DFT results

- ordered In0.6Al0.4P0.6As0.4 (100) (space group Imm2), film 6.1 angstroms in thickness: HSE06 hybrid DFT CBM depth below vacuum 4.58 eV
- Co5Cu2 (space group R-3m): r2SCAN meta-GGA net magnetization 1.27 μB/atom
- Y5PtTe4 (space group I4/mmm), (110) surface, 8.9 Å film: vdW-DF-cx vacuum work function 2.99 eV
- Fe2CoPt3 (010) (space group Cmmm), film 11.4 angstroms in thickness: SevenNet-0 (machine-learned potential) specific surface energy 1.42 J/m^2
- Fe2Co3Ni2, (100) film, slab thickness of about 8 Å, surface indexed in the ordered cell: r2SCAN meta-GGA electronic DOS in a window of about ±0.2 eV centered on the Fermi energy 0.714 states/eV per atom, spin polarisation near the Fermi level -62.15 %, largest local spin magnetic moment μ_spin 3.219 Bohr magnetons
- Ni2SnSb (space group Pmmn), (100) surface, 11.9 Å film: HSE06 hybrid DFT electronic DOS in a window of about ±0.2 eV centered on the Fermi energy 0.410 states/eV per atom
- ordered CoGa0.25Al0.75 (space group Pmmm): HSE06 hybrid DFT electronic DOS in a window of about ±0.4 eV centered on the Fermi energy 0.261 states/eV per atom
- ordered Hg0.5Zn0.5S (010) (space group Pna21), film 4.0 angstroms in thickness: HSE06 hybrid DFT computed direct gap E_g,dir 3.107 eV
- Pd4Co3CuO8 (space group R-3m): SOGGA11 (remark: doubtful: it includes the strain energy of another functional's geometry) E_f -0.46 eV/atom
- CdSe (001) (space group P42/mnm), film 8.6 angstroms in thickness: HSE06 hybrid DFT ionization energy 6.34 eV; vs measured: CdSe (wurtzite, P63mc): ionisation energy 6.62 eV (photothreshold)
- SrCuNiP2 (100) (space group I-4m2), film 12.0 angstroms in thickness: HSE06 hybrid DFT (remark: doubtful: it includes the strain energy of another functional's geometry) specific surface energy 1.02 J/m^2
- Sc4GaAl2N7 (space group Cm), neutral Vac_N defect (site 3 of 7), 28-atom host supercell, chemical potentials taken from the elemental phases: r2SCAN meta-GGA E_f 3.36 eV
- LiScF4 (space group I41/a): HSE06 hybrid DFT computed widest DOS gap near the Fermi level E_F 8.821 eV, computed energy of the lowest unoccupied state relative to the highest occupied state 8.821 eV
- SrCa2Ga2 (100) (space group I4/mmm), film 9.7 angstroms in thickness: r2SCAN+SOC electronic DOS in a window of about ±0.2 eV centered on the Fermi energy 0.750 states/eV per atom
- LuPo (space group Fm-3m): r2SCAN meta-GGA length of lattice vector a 6.212 Å; vs measured: a = 6.159 Å (X-ray diffraction)
- PtHg (110) (space group P4/mmm), film 12.6 angstroms in thickness: HSE06 hybrid DFT (remark: doubtful: it includes the strain energy of another functional's geometry) specific surface energy 0.97 J/m^2
- Cs2RbScF6, (110) film, about 13 Å thick (on the ordered crystal's own axes), with H for the outermost F: DFT (PBEsol) vertical height h between the lowest and highest atoms 12.07 Å, shortest interatomic distance between a substituted site and the remainder of the film 1.967 Å
- YbAl2Ge2 (0001) (space group P-3m1), film 20.2 angstroms in thickness: DFT (PBEsol) (remark: doubtful) electronic DOS in a window of about ±0.2 eV centered on the Fermi energy 1.298 states/eV per atom
- MgHg2S3 (100) (space group Cmc21), film 18.4 angstroms in thickness: HSE06 hybrid DFT computed energy band gap 2.08 eV
- Ba2PoMnO6 (space group Fm-3m), (110) surface, 8.7 Å film: HSE12 (remark: not the ground state) net magnetization 0.30 μB/atom
- SrCa2Au3 (110) (space group P4/mmm), film 7.7 angstroms in thickness: HISS (remark: doubtful) electronic DOS in a window of about ±0.2 eV centered on the Fermi energy 0.635 states/eV per atom
- NbCoNiAl (space group F-43m): HISS electronic DOS in a window of about ±0.4 eV centered on the Fermi energy 0.371 states/eV per atom, spin polarisation near the Fermi level -3.28 %, largest local spin magnetic moment μ_spin 1.810 Bohr magnetons
- ordered LaZnAl0.75In0.25 (space group Pm): DFT (PBEsol) computed energy band gap 0.00 eV
- GeSi3C3Sn (space group P1), neutral Vac_C defect (site 1 of 6), 32 atoms per supercell: DFT-LDA electronic DOS in a window of about ±0.4 eV centered on the Fermi energy 0.158 states/eV per atom
- Pb2CdSe2Te (space group P-3m1): MACE-MPA-0 (machine-learned potential) VRH shear modulus G 15.31 GPa, Hill Young's modulus E_H 41.35 GPa, elastic constant C11 62.41 GPa, elastic constant C12 39.93 GPa, elastic constant C13 36.24 GPa, elastic constant C33 64.86 GPa
- ordered Hf0.875Ti0.125C (space group P4/mmm), neutral Vac_C defect (site 2 of 4), 32 atoms per supercell: r2SCAN meta-GGA mean outward relaxation of the nearest neighbours around the defect 0.064 Å, displacement d_max of the most displaced host atom 0.078 Å
- Y2ScRh3, (010) film, about 14 Å thick ({110} on the underlying cubic axes), with Pt for the outermost Rh: DFT (PBEsol) avg. NN distance r_NN 2.801 Å, vertical height h between the lowest and highest atoms 11.90 Å, shortest interatomic distance between a substituted site and the remainder of the film 2.682 Å
- K2BiSbS2Se2 (space group Cm): PET-MAD-S 1.6 (machine-learned potential) Debye temperature from elastic constants 196.8 K
- Ruddlesden-Popper Ba2ZrO4 (space group I4/mmm), Cs_Ba defect, 1-in-10 replacement: r2SCAN meta-GGA (remark: doubtful) total magnetization of the cell 1 Bohr magnetons
- NaYPO4F (space group C2/m), Ca_Y defect, 1-in-4 replacement: vdW-DF-cx total magnetization of the cell 0.999 Bohr magnetons, largest local spin magnetic moment μ_spin 0.126 Bohr magnetons
- ordered Mo0.75W0.25Pt (space group Fmm2): PET-OMAD-S (machine-learned potential) E_f -0.33 eV/atom
- CaRhAl11 (space group P-1), neutral Al vacancy (next to 12 Al, 1 Ca and 1 Rh), 26-atom cell, from the pure elements: r2SCAN+SOC (remark: doubtful: it includes the strain energy of another functional's geometry) E_f 0.86 eV